Computed values

DFT-PBEsol predicts that ordered Sn₀.₂₅Ge₀.₇₅ (space group R3m) (-1% biaxial strain in the (0001) plane) has a volume of 25 Å3/atom.

SevenNet-l3i5 (machine-learned potential) predicts that TiSn₃S₈ (space group R3̄m) (+0.75% biaxial strain in the (0001) plane) has a volume of 24 Å3/atom.

PET-OMAD-S (machine-learned potential) gives YVAl6 (space group Cmcm) (Amm2 order with 100% unlike pairs) a volume of 17 Å3/atom.

DFT-PBE predicts that Cr3P (space group I-4) (+1.5% biaxial strain in the (001) plane) (remark: doubtful) has a volume of 12 Å3/atom.

PET-OMat-S (machine-learned potential) gives Ir3Ge7-type Mo₃Sb₇ (at 3 GPa) a volume of 22 Å3/atom.

DFT-PBE predicts that RbKHgO₂ (space group I4mm) (+1.2% uniaxial strain along [001]) has a volume of 24 Å3/atom.

PET-OMat-S (machine-learned potential) predicts that SrMn₂P₂ (space group P3̄m1) has a volume of 18 Å3/atom.

PET-OMat-S (machine-learned potential) predicts that Co₂Ni₃Cu₂ (space group Cm) (+1.6% uniaxial strain along [001]) has a volume of 11 Å3/atom.

PET-MAD-S 1.6 (machine-learned potential) predicts that TiMoN2 (space group P-6m2) (+1% uniaxial strain along [0001]) has a volume of 10 Å3/atom.

DFT (LDA) predicts that LiCaHfNbO6 (space group F-43m) has a volume of 13 Å3/atom.

PET-OMat-S (machine-learned potential) gives TaCrAlC (space group P-3m1) (at 15 GPa) a volume of 12 Å3/atom.

revTPSS predicts that CdSnAs₂ (space group R3̄m) has a volume of 22 Å3/atom.

As measured, BaTiO3 (Amm2) has a volume of 12.85 Å³/atom (diffraction). DFT-PBEsol gives orthorhombic BaTiO₃ a volume of 13 Å3/atom.

PET-OMat-S (machine-learned potential) gives Zr5C2N3 (space group C2/m) a volume of 13 Å3/atom.

PET-OMAD-S (machine-learned potential) predicts that BaPbTiSnO6 (space group F-43m) has a volume of 13 Å3/atom.

revTPSS predicts that HfSnO₄ (space group I4₁md) (at 15 GPa) has a volume of 12 Å3/atom.

SevenNet-0 (machine-learned potential) predicts that ordered Cd₀.₅Zn₀.₅S₀.₅Se₀.₅ (space group P3m1) (+1.2% biaxial strain in the (0001) plane) has a volume of 25 Å3/atom.

GFN1-xTB (tight binding) gives ordered WSe₁.₇₅Te₀.₂₅ (space group P3m1) (-3.6% biaxial strain in the (0001) plane) a volume of 18 Å3/atom.

DFT (LDA) gives CuSiN₂ (space group P6̄m2) a volume of 10 Å3/atom.

When unstrained Na2Si2O5 (P21/c) is measured, the volume is 13.09 Å³/atom (diffraction). MACE-MPA-0 (machine-learned potential) gives Na₂Si₂O₅ (space group Ccc2) (+1% biaxial strain in the (001) plane) a volume of 14 Å3/atom.

GFN1-xTB (tight binding) gives WTi₂SnS₈ (space group C2/m) a volume of 19 Å3/atom.

DFT-PBEsol gives delta-Pd₂Al₃ (+3% biaxial strain in the (11-20) plane) a volume of 16 Å3/atom.

PET-MAD-S 1.6 (machine-learned potential) predicts that Ba₂TiSnO₆ (space group P4mm) has a volume of 14 Å3/atom.

MACE-MPA-0 (machine-learned potential) predicts that ZrNbN₂ (space group P4/mmm) has a volume of 12 Å3/atom.

Experiment gives InSb (F-43m) a volume of 34.12 Å³/atom (diffraction). SCAN predicts that wurtzite InSb has a volume of 35 Å3/atom.

DFT-PBEsol predicts that CdZnSe2 (space group P63mc) (+3% biaxial strain in the (0001) plane) has a volume of 26 Å3/atom.

PET-OMat-S (machine-learned potential) gives CuBiF₄ (space group Cmmm) (at 12 GPa) a volume of 14 Å3/atom.

DFT-PBE predicts that ScAuTi₂O₆ (space group I4̄2m) has a volume of 11 Å3/atom.

rev-vdW-DF2 gives PbMgI₄ (space group R3̄m) a volume of 37 Å3/atom.

DFT-PBE gives ZrSiGe₂ (space group P3m1) a volume of 21 Å3/atom.

PET-OMAD-S (machine-learned potential) predicts that ZnSnN2 (space group Ima2) has a volume of 13 Å3/atom.

DFT-PBE predicts that BeZnS₂ (space group P3m1) (+1.5% biaxial strain in the (0001) plane) has a volume of 18 Å3/atom.